Simulation summary

Task: estimate the r2SCANh result for tetragonal Li3AsSe4 (I-42m, #121).
Answer: calculated VBM–CBM gap 2.4 eV

Task: estimate the DFT-PBE result for rock-salt RbCl.
Answer: calculated VBM–CBM gap 4.8 eV
When it is measured, the band gap is 8.3 eV.

Task: estimate the GW (G0W0 from r2SCAN) result for MoSI (F-43m) (start: r²SCAN).
Answer: calculated VBM–CBM gap 1.7 eV

Q: What does DFT-PBE give for monoclinic LiTaSiO5 (Cc, #9)?
A: The calculated VBM–CBM gap is 3.9 eV.

Q: What does r2SCAN+U give for cubic Rb2CoCl6 (Fm-3m, #225)?
A: The calculated VBM–CBM gap is 0.0 eV.

Task: estimate the DFT-HSE06 result for monoclinic K2NiBr6 (P21/c, #14).
Answer: calculated VBM–CBM gap 2.5 eV

Q: What does DFT-HSE06 give for orthorhombic TlLuF6 (Amm2, #38)?
A: The calculated VBM–CBM gap is 4.2 eV.

Task: estimate the DFT-HSE06 result for LiBO2 (P41212).
Answer: calculated VBM–CBM gap 9.6 eV
Measurements on LiBO2 (P21/c) find an optical gap of 7.56 eV (vacuum-UV transmission cutoff).